First-principles data

rhombohedral AsSbSTe2 (R3m, No. 160), P = 3 GPa by r²SCAN+rVV10 => calculated minimum vertical band gap 0.401 eV
sinoite (disilicon dinitride oxide) by PET-OMat-S (machine-learned potential) (remark: without LO-TO splitting) => highest optical phonon frequency at Γ 1047 1/cm
half-Heusler BiPtDy by GGA-PBE (remark: not the ground state) => net magnetic moment μ 1.61 Bohr magnetons per atom
MoSSe, nanosheet by GGA-PBEsol => calculated energy gap 1.69 eV
cubic strontium titanium oxide (Pm-3m, No. 221), (001) plane strained biaxially by +1% by GGA-PBE => conduction-band effective mass 0.59 m_0; vs lab value: SrTiO3 (Pm-3m): electron mass 1.5 mₑ (a cyclotron mass, at a low temperature, by quantum oscillations, on electron-doped single crystals)
rhombohedral InScH2F2 (R3m, No. 160) by vdW-DF-cx => cell volume per atom 15.6 Å3/atom
hexagonal YScO3 (yttrium orthoscandate) (P63/mmc, No. 194), (0001) plane strained biaxially by -1.5% by LAK => ΔE vs. the undeformed cell 5.559 meV atom⁻¹, average of the two in-plane principal stresses (tension taken as positive) -4.744 GPa
monoclinic MoHfTi2C4 (P2/m, No. 10) by GGA-PBE => E_f -0.68 eV atom⁻¹
trigonal ordered Mg0.25Zn0.75Te (P3m1, No. 156), in the unit cell of CdZn3Te4 by HSE06@PBE => calculated minimum vertical band gap 1.925 eV; vs lab value: unstrained Mg0.25Zn0.75Te (alloy, F-43m): band gap 2.4 eV (UV-vis-NIR transmittance)
monoclinic ordered Sn0.5Ge0.5Se0.125Te0.875 (Cm, No. 8) by r2SCAN meta-GGA => harmonic mean of the directional hole effective masses 0.146 m_0
orthorhombic VHfO4 (Pmn21, No. 31) by CHGNet 0.3.0 (machine-learned potential) => Debye temperature (elastic) 312.3 K
rhombohedral AuCuO2 (R-3m, No. 166) by AM05 => cell volume per atom 14.2 Å3/atom
cubic VZr3C4 (Pm-3m, No. 221), (110) plane strained biaxially by -1% by PET-OMat-S (machine-learned potential) => cell volume per atom 11.9 Å3/atom
monoclinic ordered MoS0.25Se1.5Te0.25 (Pm, No. 6), uniaxial [010] strain of +4.5%, laterally clamped by GFN1-xTB (tight binding) (remark: doubtful: it relaxed to a cell whose proportions differ from the given one's by over 8%) => ΔE vs. the undeformed cell 14.23 meV atom⁻¹, uniaxial stress σ (positive in tension) 4.817 GPa
wurtzite Si0.5Ge0.5 (P63mc, No. 186), (0001) plane strained biaxially by +1.2% by MACE-MPA-0 (machine-learned potential) (remark: without LO-TO splitting) => highest optical phonon frequency at Γ 307 1/cm; vs lab value: Si0.5Ge0.5 (diamond-type random alloy, Fd-3m): highest zone-centre phonon 490 cm⁻¹ (film, 300 K, Raman scattering)
hexagonal AgTmGe (P-62m, No. 189), (0001) plane strained biaxially by -4.5% by DFT-LDA => lattice strain Δd/d0 of the (0001) planes 4.436 %
rhombohedral caesium germanium chloride by GGA-PBE => cell volume per atom 33.6 Å3/atom
rhombohedral LaGaO3 (R-3c) by GGA-PBE => cell volume per atom 12.2 Å3/atom; vs lab value: volume 11.91 Å³/atom (diffraction)
Cd4Be3SeTe6 (R3m) by GGA-PBE => cell volume per atom 29.4 Å3/atom
orthorhombic Ga2SiO5 (Pnnm, No. 58) by GGA-PBE => a 8.104 Å, b-axis lattice constant 8.237 Å, c-axis lattice parameter 5.822 Å, volumetric mass density 4.231 g/cm3, mean NN distance 1.747 Å, shortest center-to-vertex distance in the O coordination polyhedron 1.647 Å
cubic BiBa2ScO6 (Fm-3m, No. 225), P4/mmm configuration, 100% heteroatomic pairs by MACE-MPA-0 (machine-learned potential) => E_f -2.56 eV atom⁻¹
trigonal Ge2SbGaTe5 (P3m1, No. 156), (0001) plane strained biaxially by +0.8% by rev-vdW-DF2 => cell volume per atom 28.6 Å3/atom
orthorhombic TaBiBa2O6 (Amm2, No. 38), relaxed from the Cm phase by HSE06@PBE => calculated minimum vertical band gap 1.416 eV; vs lab value: TaBiBa2O6 (R-3): band gap 3.2 eV (film, 40 nm, optical absorption)
trigonal ZnGe2SnO5 (P3m1, No. 156) by rVV10 => cell volume per atom 15.1 Å3/atom